With HISS, we obtain for the (001) Nb₄SbSe₈ surface [#216] (film thickness 10.6 Å) a density of states within about 0.2 eV of the Fermi energy of 0.247 states/eV per atom.

Calculations on the (001) surface of TiVO4 [P21/m] (17.9 Å film) with DFT-r2SCAN yield a maximum spin magnetic moment on a single atom of 0.792 Bohr magnetons.

With rVV10, we obtain for a free-standing 2D crystal of ZrSn₂Se₆ [#148] (2-layer) (remark: doubtful: the cells may differ in a second way, such as a distortion that only some of them made, so their differences needn't come from the stated change) a cleavage energy of 0.37 J m-2.

Calculations on the (100) LaZnAl surface [#44] (film thickness 9.2 Å) with HSEsol+SOC yield a density of states within about 0.2 eV of the Fermi energy of 0.533 states/eV per atom.

Calculations on the (010) SrPt₂As₂ surface [#14] (film thickness 4.5 Å) with PET-OMAD-S (machine-learned potential) yield a surface energy γ of 0.62 J m-2.

With DFT-r2SCAN, we obtain for Au substituting for Ga in D019 Fe3Ga [P63/mmc] (1 in 6) an a-axis length of 5.200 angstrom, a cell parameter along the c axis of 4.257 angstrom, a doped-site bond distance d_avg, averaged over the 12 nearest neighbours of 2.681 angstrom and a relative variation of the volume per atom of 2.210 %.

With DFT-HSE06, we obtain for a Pb-on-In substitution (6-fold site) in CsIn₃ [#22] (substitution level 1/18) an energy of substitution of 0.38 eV.

Calculations on the (010) surface of Zr2Ti3Si4 [P21/c] (10.2 Å film) with MACE-MPA-0 (machine-learned potential) yield a surface energy γ of 2.30 J m-2.

Calculations on a neutral Ni-on-Cu antisite in PtNiCu₂ [#139] (32-atom host supercell) with HISS (remark: doubtful) yield a net spin magnetic moment per cell of 9.317 Bohr magnetons.

Calculations on the (100) AcHO₂ surface [#4] (film thickness 8.5 Å) with HISS yield a theoretical min. direct gap of 5.130 eV.

With DFT-r2SCAN, we obtain for MoIr₃ [#194] an a-axis length of 5.511 angstrom and a cell parameter along the c axis of 4.396 angstrom. When it is measured, a = 5.487, c = 4.385 Å (polycrystal, X-ray powder diffraction).

With HSE03, we obtain for the (110) CuMoO₄ surface [#63] (film thickness 9.6 Å) (remark: doubtful: it includes the strain energy of another functional's geometry) a surface energy γ of 2.53 J m-2.

Calculations on the (010) surface of Ag2SbTe2Se [Cmc21] (10.8 Å film) with DFT-r2SCAN yield a density of states within about 0.2 eV of the Fermi energy of 0.235 states/eV per atom.

Calculations on the (101) surface of Ti5GeSb2 [I4/mcm] (9.2 Å film) with DFT-PBEsol yield a surface energy γ of 1.67 J m-2.

Calculations on the (0001) MnPt₃Sb₈ surface [#148] (film thickness 11.1 Å) with DFT-r2SCAN (remark: not the ground state) yield a theoretical bandgap of 0.00 eV.

With DFT-HSE06, we obtain for the (010) CdSnZnO₃ surface [#11] (film thickness 8.8 Å) a conduction band minimum below the vacuum level of 3.85 eV.

Calculations on the (101) CoGe₂ surface [#140] (film thickness 3.8 Å) with DFT-HSE06 yield a theoretical bandgap of 0.00 eV. When bulk CoGe2 (phase not stated) is measured, the band gap is 0 eV (metallic, no gap).

With DFT-HSE06, we obtain for the (110) CoNiSi surface [#62] (film thickness 8.8 Å) (remark: doubtful: it includes the strain energy of another functional's geometry) a surface energy γ of 0.62 J m-2.

Calculations on LaYScAlO₆ [#146] with DFT-PBEsol yield a bulk modulus B_0 of 154 GPa.

With HISS+SOC, we obtain for CsGaH₄ [#62] a theoretical min. direct gap of 6.620 eV.

With DFT-r2SCAN, we obtain for a neutral Mg vacancy in Ca₂MgZn₃ [#194] (36-atom host supercell) a mean radial shift ⟨Δr⟩ of the defect's first neighbours (negative if inward) of -0.029 angstrom and a greatest distance moved by any host atom of 0.079 angstrom.

With DFT-HSE06, we obtain for SrLa3MgIn3 [R3m] (remark: doubtful: it includes the strain energy of another functional's geometry) a heat of formation of -0.50 eV atom⁻¹.

With EAM (force field), we obtain for TaW₄Mo₄ [#139] a single-crystal elastic constant C44 of 127.3 GPa, a Poisson's ratio from the Hill-averaged bulk and shear moduli of 0.298, a polycrystalline P-wave velocity of 5.445 km/s, an isotropic aggregate V_S of 2.921 km/s and a θ_D^el of 385.2 K.

Calculations on a neutral Pt-on-Se antisite (site 2 of 3) in Pt3TeS2Se3 [P3m1] (36-atom cell) with HSE06+D3(BJ) yield a density of states within about 0.4 eV of the Fermi energy of 0.118 states/eV per atom.